DFT results

formula & symmetry & case & method & remark & result & expt. \\
\hline
NbScP2I2 & Pm & - & HSE06 & - & theoretical smallest direct gap 1.333 eV & - \\
Bi2PrO4Br & P4/mmm & - & HSE06 & - & theoretical band gap 0.00 eV & - \\
ZrAsBr & - & nanosheet, uniaxial strain of +2.4% in the sheet plane, transverse to the shortest primitive vector & LDA & doubtful & electron affinity 3.78 eV & - \\
W3CP2 & R32 & - & PBE & - & volume 13.4 Å³/atom & - \\
zinc-blende BP & - & - & PBE & - & static dielectric constant 9.2 & static permittivity = 11 \\
In3P2As & P3m1 & (0001) biaxial strain, ε = +1.5% & LDA & - & lowest optical phonon at the zone centre (negative if imaginary) 42.85 cm⁻¹ & - \\
alpha-cristobalite SiO2 & P41212 & +1% strain applied along the [110] axis & PET-OMat-S (machine-learned potential) & - & volume 15.5 Å³/atom & unstrained SiO2 (P41212): volume = 14.35 Å³/atom (diffraction) \\
B6P & R-3m & +0.5% strain applied along the [0001] axis & HSE06 & - & theoretical band gap 3.22 eV & unstrained B6P (R-3m): band gap = 3.3 eV (300 K, indirect) \\
Ni2Co4FeMn & P3m1 & (0001) biaxial strain, ε = +2% & PBEsol & - & theoretical band gap 0.00 eV & - \\
Cu2NiRu & Cm & +2% biaxial strain in (100), no Poisson relaxation & PBE & - & mean distance to the nearest neighbour 2.544 Å; shortest distance from Ni to its first shell of neighbours 2.549 Å; longest distance from Ni to its first shell of neighbours 2.679 Å & - \\
Al2CuNi & P4/mmm & - & PBEsol & - & density of states within about 0.2 eV of the Fermi level 0.223 states/eV per atom; mean Fermi velocity 9.280 10⁵ m/s & - \\
TiPbO3 & P4mm & (100) biaxial strain, ε = +1.2% & LDA & - & static dielectric constant 145.2 & unstrained TiPbO3 (perovskite, P4mm): static permittivity = 200 (approximate value) \\
Ga3InSe3S & P3m1 & +3% strain applied along the [1-100] axis & r2SCAN+rVV10 & - & volume 25.2 Å³/atom & - \\
WMoS2Se2 & P-6m2 & - & LDA & - & mean electron effective mass 0.48 m_e & - \\
InSc2Y2N5 & Cm & - & HSE03 & doubtful: it includes the strain energy of another functional's geometry & energy relative to the C2/m order -1.758 meV/atom & - \\
TaC & P-62m & - & PBEsol & - & formation energy -0.15 eV/atom & TaC (Fm-3m): formation enthalpy = -144.1 kJ/mol, or -0.7467 eV/atom (298 K) \\